Calculated properties

monoclinic Hf$_3$GeO$_8$ (#10), neutral O vacancy (site 4 of 4), 24-atom cell / DFT (PBEsol) / theoretical largest energy gap near the Fermi level: 2.060 eV / theoretical energy gap between occupied and unoccupied states: 0.000 eV
triclinic Cd$_2$HgS$_3$ (#1), Bi at the Hg position, 1 in 6 / BEEF-vdW / theoretical largest energy gap near the Fermi level: 1.011 eV / theoretical energy gap between occupied and unoccupied states: 0.000 eV
RbK2Mn2F7 (I4/mmm), Al substituting for Mn, 1 in 4 / WC (remark: not the ground state; doubtful: the moment doesn't fit the electron count, so bands are partly filled on this k-mesh) / theoretical largest energy gap near the Fermi level: 1.093 eV / theoretical energy gap between occupied and unoccupied states: 0.000 eV
cubic Ag$_3$VSe$_4$ (#215) / SCAN0 / theoretical largest energy gap near the Fermi level: 2.456 eV / theoretical energy gap between occupied and unoccupied states: 2.456 eV
orthorhombic FeSO$_4$ (#62), neutral H interstitial, 48-atom cell / HSE06 hybrid DFT (remark: doubtful) / theoretical largest energy gap near the Fermi level: 1.897 eV
Sc2GaAl3N6 (P3m1) / DD-r2SCANH / theoretical largest energy gap near the Fermi level: 2.538 eV / theoretical energy gap between occupied and unoccupied states: 2.538 eV
hexagonal Na$_3$P / PBE0 / theoretical largest energy gap near the Fermi level: 1.760 eV / theoretical energy gap between occupied and unoccupied states: 1.760 eV
WMo3S2Se6 (Pm) / M06-SX / theoretical largest energy gap near the Fermi level: 1.531 eV / theoretical energy gap between occupied and unoccupied states: 1.531 eV
orthorhombic Mg$_2$ZnO$_3$ (#65), neutral Mg vacancy (site 3 of 3), 48-atom cell / HSE06 hybrid DFT (remark: doubtful: the moment doesn't fit the electron count, so bands are partly filled on this k-mesh) / theoretical largest energy gap near the Fermi level: 3.949 eV / theoretical energy gap between occupied and unoccupied states: 0.000 eV / total magnetic moment per cell: 1 μ_B / max. atomic spin moment m$_s$: 0.107 μ_B
cubic La$_3$Au$_3$Sb$_4$ (#220), Bi at the Sb position, 1 in 16 / DD-r2SCANH / theoretical largest energy gap near the Fermi level: 0.955 eV / theoretical energy gap between occupied and unoccupied states: 0.955 eV [experiment: undoped La3Au3Sb4 (I-43d): band gap = 0.15 eV (polycrystal, optical reflectivity)]
β-Al$_2$TiO$_5$ (#63), Ni at the Al position, 8.33% Ni / r2SCAN meta-GGA (remark: doubtful: the run may have ended in a false, metastable or unconverged electronic or spin state) / theoretical largest energy gap near the Fermi level: 1.345 eV / theoretical energy gap between occupied and unoccupied states: 0.665 eV
Cu10In5B5Se18Br2 (P1), middle pair / HSE06 hybrid DFT / theoretical largest energy gap near the Fermi level: 1.351 eV / theoretical energy gap between occupied and unoccupied states: 1.351 eV
hexagonal SrTa$_4$O$_{11}$ (#182) / HSE06 hybrid DFT / theoretical largest energy gap near the Fermi level: 5.117 eV / theoretical energy gap between occupied and unoccupied states: 5.117 eV
tetragonal Sr$_2$OPo (#129), neutral Sr vacancy (10-fold site), 32-atom cell / DD-RSH-CAM (remark: doubtful) / theoretical largest energy gap near the Fermi level: 1.779 eV
RbSe (P31m), Bi substituting for Se (site 2 of 2), 1 in 18 / DFT-LDA (remark: doubtful) / theoretical largest energy gap near the Fermi level: 0.376 eV
trigonal InGaF$_6$ (#163), neutral F vacancy, 48-atom cell / HSE06 hybrid DFT / theoretical largest energy gap near the Fermi level: 5.729 eV / theoretical energy gap between occupied and unoccupied states: 0.000 eV
rhombohedral Sc$_3$IrO$_6$ (#148) / DD-r2SCANH / theoretical largest energy gap near the Fermi level: 4.439 eV / theoretical energy gap between occupied and unoccupied states: 4.439 eV
CdO (I4/mcm), N substituting for O, 1 in 16 / HSE06 hybrid DFT / theoretical largest energy gap near the Fermi level: 0.653 eV / theoretical energy gap between occupied and unoccupied states: 0.000 eV [experiment: undoped CdO (phase not stated): optical gap = 2.1 eV (table mostly from optical gaps)]
orthorhombic SrNi$_2$ZnF$_8$ (#65) / DSH / theoretical largest energy gap near the Fermi level: 9.704 eV / theoretical energy gap between occupied and unoccupied states: 9.704 eV / max. atomic spin moment m$_s$: 1.879 μ_B
cubic FrMnF$_3$ (#221) / RS-DDH / theoretical largest energy gap near the Fermi level: 7.365 eV / theoretical energy gap between occupied and unoccupied states: 7.365 eV / max. atomic spin moment m$_s$: 4.533 μ_B
karrooite (MgTi2O5) (Cmcm), Fe substituting for Mg, 1 in 6 / r2SCAN meta-GGA / theoretical largest energy gap near the Fermi level: 1.774 eV / theoretical energy gap between occupied and unoccupied states: 0.350 eV [experiment: undoped MgTi2O5 (Cmcm): band gap = 3.6 eV (298 K)]
rhombohedral HfNiSi (#166) / r2SCAN0+SOC / theoretical largest energy gap near the Fermi level: 1.151 eV / theoretical energy gap between occupied and unoccupied states: 1.151 eV
palmierite-type Sr$_3$V$_2$O$_8$, Te at the vanadium position, 1 in 4 / HSE06 hybrid DFT / theoretical largest energy gap near the Fermi level: 2.481 eV / theoretical energy gap between occupied and unoccupied states: 0.000 eV [experiment: undoped Sr3V2O8 (R-3m): band gap = 3.45 eV (powder, 295 K, UV-visible diffuse reflectance)]
Ba2F2BrI (P4mm) / HISS / theoretical largest energy gap near the Fermi level: 5.833 eV / theoretical energy gap between occupied and unoccupied states: 5.833 eV
Fr3K2AgSb2 (R-3m) / PBE0 / theoretical largest energy gap near the Fermi level: 1.913 eV / theoretical energy gap between occupied and unoccupied states: 1.913 eV
monoclinic NiBiF$_5$ (#15) / BEEF-vdW (remark: not the ground state) / theoretical largest energy gap near the Fermi level: 1.364 eV / theoretical energy gap between occupied and unoccupied states: 1.364 eV
triclinic SrHgAs$_2$O$_7$ (#2), N at the O position (site 4 of 7), 1 in 28 / HISS / theoretical largest energy gap near the Fermi level: 3.832 eV / theoretical energy gap between occupied and unoccupied states: 3.832 eV / total magnetic moment per cell: 1 μ_B / max. atomic spin moment m$_s$: 0.641 μ_B
monoclinic Ba$_2$Zr$_3$O$_8$ (#12), Hf at the Zr position (site 1 of 2), 1 in 6 / HSE06 hybrid DFT / theoretical largest energy gap near the Fermi level: 5.536 eV / theoretical energy gap between occupied and unoccupied states: 5.536 eV
monoclinic ScGa$_3$Al$_3$N$_7$ (#8) / HSE06 hybrid DFT / theoretical largest energy gap near the Fermi level: 4.000 eV / theoretical energy gap between occupied and unoccupied states: 4.000 eV
monoclinic Pb$_3$Se$_2$Te (#10), neutral Pb vacancy (site 4 of 4), 24-atom cell / HSE06 hybrid DFT / theoretical largest energy gap near the Fermi level: 0.867 eV / theoretical energy gap between occupied and unoccupied states: 0.000 eV
monoclinic Y$_2$ZrO$_5$ (#15), neutral Y vacancy, 32-atom cell / optPBE-vdW / theoretical largest energy gap near the Fermi level: 3.638 eV / theoretical energy gap between occupied and unoccupied states: 0.329 eV
tetragonal Sn$_2$TiO$_4$ (#135) / HSE06 hybrid DFT / theoretical largest energy gap near the Fermi level: 2.061 eV / theoretical energy gap between occupied and unoccupied states: 2.061 eV [experiment: optical gap = 1.5 eV (roughly, the onset of the photovoltage, at an unstated temperature, by surface photovoltage spectroscopy, on a powder)]